Calculated properties

Hg₃Mn₃Se₂Te₄ [P3m1]; r2SCAN meta-GGA; DOS near EF (about ±0.4 eV) 0.051 states/eV per atom; degree of spin polarisation around EF 49.70 %; maximum atom-resolved spin moment 4.444 μB
ZnWSe₄ [Pnc2]; r2SCAN meta-GGA; DOS near EF (about ±0.4 eV) 0.365 states/eV per atom
MgZrPd₂ [I4̄m2]; r2SCAN meta-GGA; DOS near EF (about ±0.4 eV) 0.662 states/eV per atom; energy relative to the P4/mmm ordering 22.09 meV per atom
Al₃B₃Sb₄As₂ [P3m1]; HSE06 hybrid DFT; DOS near EF (about ±0.4 eV) 0.036 states/eV per atom; modulus of rigidity (Hill average) 48.68 GPa; isotropic Young's modulus in the Voigt–Reuss–Hill (VRH) scheme 120.8 GPa; C11 139.3 GPa; C12 41.04 GPa; C13 37.41 GPa
ScPd4ZnGa2 [P4/mmm], P4/mmm order with 100% unlike pairs; r2SCAN meta-GGA; DOS near EF (about ±0.4 eV) 0.446 states/eV per atom
Sc₆CoNi [Pmmm]; DFT (PBEsol); DOS near EF (about ±0.4 eV) 1.384 states/eV per atom; degree of spin polarisation around EF 1.88 %; maximum atom-resolved spin moment 0.138 μB; energy relative to the I4/mmm ordering -0.856 meV per atom
HfTiZr₂Te₈ [C2]; rev-vdW-DF2; DOS near EF (about ±0.4 eV) 0.401 states/eV per atom
TiMo3Se5Te3 [Cm], +1.5% biaxial strain in the (100) plane; DFT-LDA; DOS near EF (about ±0.4 eV) 0.414 states/eV per atom
C₄N₅S₃ [P1̄], under 6 GPa pressure; HSE06+D3(BJ); DOS near EF (about ±0.4 eV) 0.106 states/eV per atom
Ti₂NbNi₃Cu₃Al₃ [Imm2]; optPBE-vdW; DOS near EF (about ±0.4 eV) 0.393 states/eV per atom
C₈H₆N₂O₂Te₄ [P1̄], under 2 GPa pressure; r2SCAN meta-GGA; DOS near EF (about ±0.4 eV) 0.062 states/eV per atom
vanadium dioxide (VO₂) [Cmcm], +1.5% biaxial strain parallel to (001); r2SCAN meta-GGA (remark: doubtful: the cells may be in different spin or electronic states, so their differences needn't come from the stated change); DOS near EF (about ±0.4 eV) 0.239 states/eV per atom; strain energy per atom -0.097 meV per atom; average in-plane stress (tensile positive) 2.979 GPa
RuPtAl2 [Pmmm], P4/mmm order with 33% unlike pairs; DFT (PBEsol); DOS near EF (about ±0.4 eV) 0.243 states/eV per atom; E − E(P4/mmm order, 67% unlike pairs) 26.00 meV per atom
Ge₅Se₇ [C2/m], +3% uniaxial deformation along [100]; DFT (PBEsol); DOS near EF (about ±0.4 eV) 0.358 states/eV per atom; strain energy per atom 2.501 meV per atom; applied uniaxial stress (σ > 0 for tension) 1.250 GPa
Sc₂Ti₂BiSb [Cmcm]; r2SCAN meta-GGA; DOS near EF (about ±0.4 eV) 1.064 states/eV per atom; energy relative to the I4mm ordering 3.143 meV per atom
Zr₂TiPt₄Si₄ [Immm]; HSE06 hybrid DFT; DOS near EF (about ±0.4 eV) 0.192 states/eV per atom
D024 TiPt₃, -2% biaxial strain parallel to (0001); r2SCAN-L (remark: doubtful: the average over energy may be far from the value at the Fermi level itself, and can even change the other way); DOS near EF (about ±0.4 eV) 0.556 states/eV per atom
FeIr₃ [Pm3̄m], +0.75% biaxial strain parallel to (111); DFT (PBEsol); DOS near EF (about ±0.4 eV) 1.113 states/eV per atom; maximum atom-resolved spin moment 2.325 μB; strain energy per atom 3.217 meV per atom; average in-plane stress (tensile positive) 5.098 GPa
Ti₂NbWCo₄Al₄ [Cm]; DFT (PBEsol); DOS near EF (about ±0.4 eV) 0.692 states/eV per atom
Zr₃Co₄Ge₄ [Immm]; MS-PBEl; DOS near EF (about ±0.4 eV) 0.658 states/eV per atom
Fe₂Pd₆Au [Fmmm], treated as non-magnetic; DFT (PBEsol); DOS near EF (about ±0.4 eV) 1.817 states/eV per atom
Ni₈GaGe₂ [Immm]; DFT (PBEsol); DOS near EF (about ±0.4 eV) 0.755 states/eV per atom; modulus of rigidity (Hill average) 72.63 GPa; isotropic Young's modulus in the Voigt–Reuss–Hill (VRH) scheme 193.6 GPa; isotropic Poisson ratio (VRH) 0.333; isotropic aggregate VP 5.677 km/s; transverse wave speed cT in a polycrystalline solid 2.840 km/s
Pd₈Ga₂Bi [C2/m], at the lattice parameters of Pd₈Si₂Bi; HSE06 hybrid DFT; DOS near EF (about ±0.4 eV) 0.304 states/eV per atom
ferberite (FeWO4) [P2/c], +0.75% biaxial strain in the (001) plane; DFT (PBEsol); DOS near EF (about ±0.4 eV) 0.479 states/eV per atom; degree of spin polarisation around EF -99.77 %; maximum atom-resolved spin moment 3.546 μB; strain energy per atom 0.780 meV per atom; average in-plane stress (tensile positive) 1.960 GPa; vs measured: FeWO4 (P2/c): ordered moment = 4.75 μB (for Fe, at 30 K, by neutron diffraction, on a powder)